DFT results

VLiTe2 (P63/mmc), under biaxial strain of +1% in the (0001) plane; PBEsol (remark: without LO-TO splitting); top zone-centre optical mode: 340 cm^-1
scheelite-type MoPbO4, at 9 GPa; AM05; mean atomic volume: 13.3 Å³ per atom; vs lab value: MoPbO4 (I41/a) at ambient pressure: volume 14.90 Å³/atom (diffraction)
Nb3TiC3 (R3m); MACE-MPA-0 (machine-learned potential); lowest optical-branch frequency at the BZ center (negative for an imaginary mode): 92.25 cm^-1
Au5Ti (Cmmm); PBEsol+DMFT; highest long-lived on-site d-electron moment in the paramagnetic (PM) phase: 0.659 μ_B; largest instantaneous d-electron local moment: 1.734 μ_B; effective mass enhancement: 1.438
Sn2SSe2Te (P3m1); HSE06+D3(BJ); calculated electronic band gap: 0.00 eV
ZnIr3 (P4/mmm); r2SCAN; mean atomic volume: 14.0 Å³ per atom
Ga2AlK3Sb3H3 (Cm); r2SCAN; E_f: -0.42 eV/atom
Mg3STe2 (P-3m1); PBEsol; mean atomic volume: 22.8 Å³ per atom
Pt8NiPd (P4/m), +1.6% biaxial strain in the (001) plane; HSEsol (remark: doubtful); mean atomic volume: 14.7 Å³ per atom
Ge3Si2C (I-4m2), under biaxial strain of -0.5% in the (001) plane; PBEsol; electronic DOS in a window of about ±0.2 eV centered on the Fermi energy: 0.056 states/eV per atom; elastic strain energy: 0.534 meV/atom; mean in-plane normal stress in the tension-positive convention: -0.914 GPa
AlSiS (R-3m), (0001) biaxial strain, ε∥ = +1.5%, ε⊥ = 0; rev-vdW-DF2; calculated Eg^dir: 1.296 eV
PtTi3N (Pm-3m), cell parameters taken from Cr3PtN; LDA (VWN); electronic DOS in a window of about ±0.2 eV centered on the Fermi energy: 0.742 states/eV per atom
Cd3AsBr2Cl (Pm); HSE06; calculated Eg^dir: 1.674 eV
Al4In2P5As (P3m1), cell parameters taken from Ga2Al4P5As; r2SCAN; calculated electronic band gap: 1.35 eV
InRbS2 (I-4m2); LDA; electron effective mass m*: 0.22 m0
Zr4CN (I-4m2); PBEsol; electronic DOS in a window of about ±0.2 eV centered on the Fermi energy: 0.561 states/eV per atom; G_VRH: 94.62 GPa; VRH Young's modulus: 236.8 GPa; stiffness matrix element C11: 332.9 GPa; stiffness matrix element C12: 92.64 GPa; stiffness matrix element C13: 85.58 GPa
SnNa2O3 (C2/c); r2SCAN+D3(BJ); static εr: 6.0
In2SeBr4 (I4/mmm); rev-vdW-DF2 (remark: without LO-TO splitting); top zone-centre optical mode: 164 cm^-1
InAl3P3Bi (P3m1); PET-MAD-S 1.6 (machine-learned potential); mean atomic volume: 24.4 Å³ per atom
Ag3CuScMg (R3m); HSE06; electronic DOS in a window of about ±0.4 eV centered on the Fermi energy: 0.434 states/eV per atom; G_VRH: 38.45 GPa; VRH Young's modulus: 100.2 GPa; highest Gamma-point phonon wavenumber of the calculated cell: 257.4 cm^-1; MgScCu4–MgScAg4 mixing energy (F-43m endmembers as reference): 15.46 meV/atom; Voigt-Reuss-Hill Poisson ratio ν_VRH: 0.302
InAlO3 (P21/m); mTASK; calculated Eg^dir: 4.644 eV
FeMg2H6 (Fm-3m), at 5 GPa; PBEsol; calculated electronic band gap: 1.81 eV
Ti3NbGe2 (I4mm); PET-OMAD-S (machine-learned potential); lowest optical-branch frequency at the BZ center (negative for an imaginary mode): 113.2 cm^-1
Hf2SnVO8 (Cmm2); LDA+U; maximum local spin moment: 0.995 μ_B